Calculated properties

Formula	Space group	System	Functional	Remark	Result	measured
Ga2AlSb3(110) surface	C222_1, orthorhombic	d_slab = 5.8 Å	DFT (PBEsol)	-	average nearest-neighbor distance 2.622 angstrom; height difference between the highest and lowest nuclei in the film 3.953 angstrom; minimum atomic pair distance r_min 2.586 angstrom	-
ReWMo2P4I4	Pm	-	optB88-vdW	-	DOS within ~0.4 eV of EF 0.584 states/eV per atom	-
Pd2TeSeS2	Pc, monoclinic	-	HSEsol	doubtful: it includes the strain energy of another functional's geometry	ΔH_mix relative to PdSeS (Pca21) and PdTeS (Pca21) -7.425 meV per atom	-
ZrSi2	Cmcm	(001) surface, 5.5 Å film	DFT (PBEsol)	-	DOS within ~0.2 eV of EF 0.478 states/eV per atom	-
ordered ZrBr2.5Cl1.5	P1, triclinic	-	DFT-LDA	doubtful	directionally averaged hole effective mass (harmonic mean) 1.245 m0	-
ordered Hf0.25Zr0.75O2	Pmm2, orthorhombic	neutral V_O (site 5 of 6), 24 atoms per supercell, pure elements as reference	MACE-MPA-0 (machine-learned potential)	-	defect formation enthalpy ΔHf 6.03 eV	-
Cu2GaAlO4	Pnnm	-	SevenNet-0 (machine-learned potential)	-	frequency of the lowest Γ-point optical mode (negative values denote imaginary frequencies) 51.85 cm⁻¹	-
ScInGe2O7	C2	-	DFT (PBEsol)	-	ΔEf -2.14 eV/atom	-
CoCu(11-20) surface	P-6m2, hexagonal	d_slab = 12.3 Å	DFT (PBEsol)	-	net magnetic moment μ 0.81 Bohr magnetons per atom	-
InGaS3	R3c, rhombohedral	Sn_In, substituted fraction x = 1/6	DFT (PBE)	-	lattice constant a 6.457 angstrom; c-axis lattice parameter 17.43 angstrom; mean distance between the dopant and its 6 nearest neighbours 2.643 angstrom; volumetric strain based on volume per atom 1.178 %	-
cubic RuSe2	-	-	PBE0	-	calculated VBM–CBM gap 1.86 eV	band gap 0.9 eV
TaWSSe3	P3m1	-	r2SCAN+D3(BJ)	-	DOS within ~0.4 eV of EF 0.335 states/eV per atom	-
TaSeTe	R3m	sheet, 1 layer	PBE+D3(BJ)	doubtful	WF 5.13 eV	-
cubic AlN(110) surface	F-43m, cubic	d_slab = 7.8 Å	DFT (r2SCAN)	-	electron affinity (EA) 2.79 eV	AlN (P63mc): electron affinity 1.9 eV
SrCO3	Pnma	(110) surface, 11.2 Å film	DFT (PBE)	-	electron affinity (EA) 2.12 eV	-
ScB2	-	(11-20) slab, t ≈ 8 Å, outermost Sc atoms replaced with Zr	DFT (r2SCAN)	-	DOS within ~0.2 eV of EF 0.431 states/eV per atom	-
LaSn2Pb	P4/mmm	-	vdW-DF	-	DOS within ~0.4 eV of EF 0.596 states/eV per atom	-
SrLaCuO4	I4mm, tetragonal	N_O (next to 1 Cu and 1 La), 12.5% N-doped	DFT (PBE)	-	DOS within ~0.4 eV of EF 0.354 states/eV per atom	-
InGa2Al2P5(11-20) surface	R3m, rhombohedral	d_slab = 3.9 Å	DFT (PBEsol)	-	surface energy per unit area 0.69 J/m^2	-
rock-salt CsI(001) surface	-	d_slab = 7.6 Å	DFT (PBE)	-	ionization potential (IP) 5.44 eV	CsI (Pm-3m): ionisation energy 6.45 eV (photoelectric threshold)
ordered Sc0.75In0.25N	Cmmm, orthorhombic	neutral V_Sc (site 2 of 2), 32 atoms per supercell, pure elements as reference	DFT-LDA	doubtful: it includes the strain energy of another functional's geometry	defect formation enthalpy ΔHf 10.09 eV	-
beta-BaZn2As2	I4/mmm	Te substituting for As, 1 in 10	DFT (PBEsol)	-	ΔE_sub 0.27 eV	-
FePTe3	R-3	-	rev-vdW-DF2	-	V/N 23.2 A^3/atom	-
ordered Mg0.8Zn0.2S(100) surface	C2/m, monoclinic	d_slab = 21.2 Å	DFT (r2SCAN)	-	electron affinity (EA) 3.48 eV	-
GaAlAsBi(11-20) surface	R3m, rhombohedral	d_slab = 10.5 Å	DFT-LDA	-	surface energy per unit area 0.51 J/m^2	-
YNi2Si2(100) surface	I4/mmm, tetragonal	d_slab = 6.0 Å	PW91	-	DOS within ~0.2 eV of EF 0.694 states/eV per atom	-
CsRbS3	Cmc2_1, orthorhombic	-	DFT (PBEsol)	-	ΔEf -0.86 eV/atom	-
TiSe	Pnma, orthorhombic	neutral V_Ti, supercell size: 32 atoms	DFT (PBE)	-	DOS within ~0.4 eV of EF 0.727 states/eV per atom	-
ordered Si0.25Ge0.75O2	P3m1, trigonal	-	PBEsol+D3(BJ)	doubtful: it includes the strain energy of another functional's geometry	ΔEf -1.59 eV/atom	-
2H-MoTe2	P6_3/mmc, hexagonal	-	rev-vdW-DF2	-	ΔEf -0.25 eV/atom	MoTe2 (P21/m): formation enthalpy -84 kJ/mol, or -0.2902 eV/atom (powder, 298.15 K, quoted from O'Hare and Hope)
Zn6SeS2Te3	P31m	-	hybrid DFT (HSE06)	-	calculated widest band gap in the vicinity of the Fermi level 1.426 eV; calculated electronic gap between occupied and empty levels 1.426 eV	-
Cd4SO3	Pm-3m, cubic	-	RPBE	-	V/N 16.1 A^3/atom	-